Computed values

compound; space group; system; theory; remark; result; expt.
Mg2Zn3CdS2Se4; P1; -; DFT-r2SCAN; without LO-TO splitting; ω_max(Γ) 350 cm-1; -
TlCuTe2; #122; -; DFT-PBEsol; -; min. optical phonon freq. at Γ (imag. as negative) 36.65 cm-1; -
IrNiSi; P42/mmc; -; DFT (LDA); -; min. optical phonon freq. at Γ (imag. as negative) 132.0 cm-1; -
MgAs3P; #7; -; DFT-r2SCAN; -; V/N 22.5 A^3/atom; -
KS (dipotassium disulfide); #194; -; r2SCAN+D3(BJ); -; "ε_∞ (isotropic average) 3.190; orientationally averaged refractive index in the long-wavelength limit 1.786"; -
Ga2Sb2TeS3Se2; #1; with the lattice vectors of Ga2Al2TeS3Se2; revTPSS; -; theoretical minimum direct band gap 0.566 eV; -
CrP; Cmcm; -; DFT-r2SCAN; -; V/N 11.6 A^3/atom; CrP (Pnma): volume = 12.47 Å³/atom (diffraction)
La2MgSiO6; #87; -; DFT-PBEsol; -; "min. optical phonon freq. at Γ (imag. as negative) -37.36 cm-1; ε_∞ (isotropic average) 4.754; orientationally averaged refractive index in the long-wavelength limit 2.180; signed birefringence (n_ε − n_ω) 0.039"; -
AuVHf2; #123; -; DFT-HSE06; -; B_0 143 GPa; -
AgK2SbO4; #82; (001) plane strained biaxially by -1%; DFT (LDA); -; "E_strained − E_unstrained 0.929 meV per atom; average of the two in-plane principal stresses (tension taken as positive) -0.849 GPa"; -
Cd2Pb2SSe3; #6; sheared by +1.2% between the [001] and [010] axes; DFT-PBEsol; -; "E_strained − E_unstrained 0.260 meV per atom; shear stress 0.283 GPa"; -
BeZnO2; I-42d; -; DFT-HSE06; -; theoretical VBM–CBM gap 4.59 eV; -
R-niobium pentoxide; -; sheared by +5.4% between the [010] and [001] axes; DFT-r2SCAN; -; "E_strained − E_unstrained 6.793 meV per atom; shear stress 2.876 GPa"; -
BaSrCaS3; C2/m; -; mBEEF; -; V/N 28.3 A^3/atom; -
PbGe5P6; #8; -; r2SCAN+D3(BJ); -; mean Pb-site bond distance (CN = 4) 2.615 Å; -
CdNa2Cs2P2; #166; -; DFT-PBEsol; -; "second-order elastic constant C13 11.93 GPa; second-order elastic constant C33 25.95 GPa; second-order elastic constant C44 3.75 GPa; ν_VRH 0.364; longitudinal wave velocity of the polycrystalline aggregate 2.626 km s⁻¹; transverse sound velocity v_t of the polycrystalline aggregate 1.215 km s⁻¹"; -